First-principles data

HSE12s run on Ni4SrBa (Immm) finished: volume per atom = 20.6 Å^3/atom
PBEsol run on Nb5Cu (Cmmm) finished: volume per atom = 16.6 Å^3/atom
PBEsol run on Ta8Cd (I4/mmm) finished: volume per atom = 17.9 Å^3/atom
PBEsol run on Ta2Zr2SiGe (Imma) finished: volume per atom = 18.0 Å^3/atom
PBEsol run on Al2Ga3ScN6 (P-4m2) finished: volume per atom = 11.5 Å^3/atom
TM run on Cu3Ag (P-6m2) (remark: doubtful: the cell isn't fully relaxed) finished: volume per atom = 12.9 Å^3/atom
PBEsol run on NbSi5C6 (P3m1) finished: volume per atom = 10.9 Å^3/atom
LDA run on Ta4Ti (R-3m) finished: volume per atom = 17.0 Å^3/atom
HSEsol run on Y3LuCo4 (Cm), at 7.5 GPa (remark: doubtful: it relaxed to a cell whose proportions differ from the given one's by over 8%) finished: volume per atom = 17.4 Å^3/atom
HSE06 run on SnHgAgCuS4 (I-4), under biaxial strain of +0.75% in the (001) plane finished: volume per atom = 23.2 Å^3/atom
HSE06 run on AlGaCu2 (C2/m) finished: volume per atom = 13.8 Å^3/atom
LDA run on Li2BaMg2Ge2 (R-3m) finished: volume per atom = 21.6 Å^3/atom [measured: volume 22.88 Å³/atom (298 K, diffraction)]
PET-MAD-S 1.6 (machine-learned potential) run on In3Ga2P2Bi3 (C2) finished: volume per atom = 30.2 Å^3/atom
BLYP run on ZnScAsO (R-3m) finished: volume per atom = 16.6 Å^3/atom
AM05 run on orthorhombic cesium tin tribromide finished: volume per atom = 38.2 Å^3/atom
PET-OMat-S (machine-learned potential) run on Zn2PBr (I-42d) finished: volume per atom = 24.4 Å^3/atom